Calculated properties

CaAg2Ge2 [I4/mmm] was studied in DFT-HSE06, where its volume equals 20.6 Å³/atom. When CaAg2Ge2 (I4/mmm) is measured, the volume is 20.49 Å³/atom (diffraction). LaMg6In2 [P4/mmm] was studied in PET-OMat-S (machine-learned potential), where its volume equals 25.3 Å³/atom. Within MACE-MPA-0 (machine-learned potential), SrH2CaO2BrCl [Cm] is found to have a volume of 19.5 Å³/atom. rock-salt BaTe [Fm-3m] (+3% biaxial strain in the (110) plane) was studied in LAK, where its volume equals 47.5 Å³/atom. Measurements on unstrained BaTe (Fm-3m) find a volume of 42.62 Å³/atom (diffraction). ordered Ba0.5Sr0.5Bi5 [C2/m] was studied in DFT-PBEsol, where its volume equals 32.7 Å³/atom. Within DFT-r2SCAN, GeVCSn [Cc] (at 5 GPa) is found to have a volume of 15.1 Å³/atom. Within DFT-r2SCAN, Zr2Pt2GeSi [R3m] is found to have a volume of 19.3 Å³/atom. In4N3Sb [P3m1] was studied in DFT-HSE06, where its volume equals 19.8 Å³/atom. Within r²SCAN+SOC, Ta3Mo5 [Amm2] is found to have a volume of 16.4 Å³/atom. cubic BaSnO3 [Pm-3m] was studied in DFT (LDA), where its volume equals 13.7 Å³/atom. Experimentally, it has a volume of 13.87 Å³/atom (diffraction). ZrNbGe2Sb2 [P4mm] (-2% biaxial strain in the (001) plane) was studied in rev-vdW-DF2, where its volume equals 20.2 Å³/atom. Zr2Ag3 [P4/nmm] (-1% biaxial strain in the (100) plane) was studied in DFT-HSE06, where its volume equals 19.3 Å³/atom.